DFT results

We ran PBE on hafnium zirconate (HfZrO4) [P-4m2, #115] (-1.6% uniaxial deformation along [110]) and found that its effective mass of electrons is 0.89 m0.

When NbSTe [P-6m2, #187] (in the unit cell of TiSTe) is calculated with rVV10, the lowest optical phonon frequency at Γ (imaginary shown as negative) is 21.23 1/cm.

We ran PET-OMat-S (machine-learned potential) on Pd4Ni2Ge2Si [Pm, #6] and found that its average volume per atom is 14.2 Å3/atom.

We ran PBE+U on Co2BaK2F8 [R-3m, #166] and found that its average volume per atom is 17.9 Å3/atom.

We ran PBE on Cd2Li2NAs [R3m, #160] (under an applied pressure of 15 GPa) and found that its density of electronic states g(E) within roughly 0.2 eV on either side of the Fermi level is 0.082 states/eV per atom.

We ran PET-OMat-S (machine-learned potential) on HgCdSSe [P3m1, #156] and found that its elastic tensor component C44 is 13.66 GPa, its Poisson's ratio (Hill) is 0.349, its longitudinal sound velocity vl (polycrystalline) is 3.295 km/s, its transverse wave speed cT in a polycrystalline solid is 1.587 km/s and its Debye characteristic temperature from elastic data is 174.0 K.

When Rb2FBr [P4/mbm, #127] (under an applied pressure of 8 GPa) is calculated with PBE+D3(BJ), the average volume per atom is 23.3 Å3/atom.

When Al2NP [P-6m2] is calculated with rev-vdW-DF2, the length of lattice vector a is 3.615 Å, the unit-cell edge length c is 7.173 Å, the density is 2.024 g/cm³ and the nearest-neighbor distance averaged over all atoms is 2.087 Å.

We ran Buckingham (force field) on anatase titanium(IV) oxide (biaxially strained by -1.2% in the (001) plane) and found that its average volume per atom is 11.2 Å3/atom. In the lab, unstrained TiO2 (I41/amd) shows a volume of 12.01 Å³/atom (diffraction).

We ran PET-OMat-S (machine-learned potential) on W2ZnCdO8 [P2, #3] (biaxially strained by +1.5% in the (010) plane) and found that its average volume per atom is 12.6 Å3/atom.

We ran PET-OMAD-S (machine-learned potential) on ZnCdSSe [P3m1, #156] and found that its average volume per atom is 23.5 Å3/atom.

When magnesium monoxide (MgO) [F-43m, #216] is calculated with rigid-ion Morse (force field), the longitudinal sound velocity vl (polycrystalline) is 7.645 km/s, the transverse wave speed cT in a polycrystalline solid is 3.295 km/s and the Debye characteristic temperature from elastic data is 482.4 K. In experiments on MgO (Fm-3m), the Debye temperature is 950 K (from elastic constants, approximate value). In experiments on MgO (periclase, Fm-3m), the transverse speed of sound is 5.964 km/s (polycrystal, 307.6 K). In experiments on MgO (rock salt, Fm-3m), the longitudinal speed of sound is 9.708 km/s (298 K, Hill average from single-crystal constants, ultrasonic pulse).

We ran PBEsol on GeSi2O6 [C222, #21] (biaxially strained by -3% in the (001) plane) (remark: doubtful: the differences between the cells may be largely numerical noise or rounding) and found that its effective mass of electrons is 0.54 m0.

We ran SevenNet-l3i5 (machine-learned potential) on SnGe2Si3N8 [C2, #5] (biaxially strained by -1% in the (001) plane) and found that its strain energy Es is 2.866 meV/atom and its mean in-plane stress (negative in compression) is -4.089 GPa.

When Al5InP6 [Pmm2, #25] is calculated with PET-MAD-S 1.6 (machine-learned potential) (remark: without LO-TO splitting), the maximum zone-center phonon frequency (no LO-TO splitting) is 459 1/cm.

We ran PBEsol on a free-standing 2D crystal of SnTaSe4 and found that its vacuum work function is 5.54 eV.

We ran PET-OMAD-S (machine-learned potential) on Ir2MgO4 [Fd-3m, #227] (biaxially strained by +2% in the (001) plane) and found that its lowest optical phonon frequency at Γ (imaginary shown as negative) is 120.3 1/cm.

When B2 cobalt monoaluminide [Pm-3m, #221] is calculated with PBEsol, the B0 is 195 GPa. As measured, it has a bulk modulus of 162 GPa (CsCl type).

When GaInN2 [Pna21, #33] is calculated with LDA (remark: doubtful: it includes the strain energy of another functional's geometry), the ΔHf is -0.43 eV atom⁻¹.

We ran PW91 on a free-standing 2D crystal of GeBiSbS4 and found that its E_vac − E_VBM is 5.97 eV.

We ran r2SCAN on BiAlO4 [P63mc, #186] and found that its calculated minimum vertical band gap is 1.120 eV.

We ran LDA on Ga2In3N5 [Cm, #8] (+1.5% uniaxial deformation along [010]) and found that its calculated minimum vertical band gap is 0.226 eV.

We ran r²SCAN+rVV10 on GaInAl2Se6 [R3, #146] (under an applied pressure of 6 GPa) and found that its calculated minimum vertical band gap is 1.343 eV.

We ran WC on TaSiCSn [P3m1, #156] (under an applied pressure of 20 GPa) and found that its density of electronic states g(E) within roughly 0.4 eV on either side of the Fermi level is 0.632 states/eV per atom.

We ran LDA on Mo2S3Se [P21/m] (remark: doubtful: it includes the strain energy of another functional's geometry) and found that its total-energy difference E − E(ordered Pmm2) is -0.723 meV/atom.

When L10 NiFe (biaxially strained by +1% in the (001) plane) is calculated with PBEsol, the average volume per atom is 10.9 Å3/atom. Experiment gives unstrained NiFe (P4/mmm) a volume of 11.49 Å³/atom (diffraction).

We ran TPSS on Ti2SiGeO8 [Immm, #71] (biaxially strained by +1.5% in the (001) plane) and found that its calculated bandgap energy is 1.25 eV.

When Ni4MgO5 [P4/mmm, #123] is calculated with r2SCAN, the net spin moment is 0.20 Bohr magnetons per atom.

We ran PBE on anhydrous calcium sulfate (CaSO4) [F-43m, #216] (-1% uniaxial deformation along [111]) (remark: doubtful) and found that its harmonic average of the effective mass of holes over crystal directions is 3.935 m0.

We ran PBEsol on GaInPAs [Pm, #6] ((100) plane strained biaxially by +2.4%, remaining dimensions unchanged) (remark: doubtful: the gap is so narrow that the bands may be crossed or inverted) and found that its calculated bandgap energy is 0.10 eV.

When fluorite calcium difluoride is calculated with PBE, the average volume per atom is 14.0 Å3/atom. Measurements on it find a volume of 13.59 Å³/atom (diffraction).

When Ge5Si3 [Pmm2, #25] is calculated with r2SCAN, the length of lattice vector a is 3.944 Å, the length of lattice vector b is 7.892 Å, the unit-cell edge length c is 5.566 Å, the density is 4.289 g/cm³, the nearest-neighbor distance averaged over all atoms is 2.405 Å and the smallest first-neighbour distance of germanium is 2.396 Å.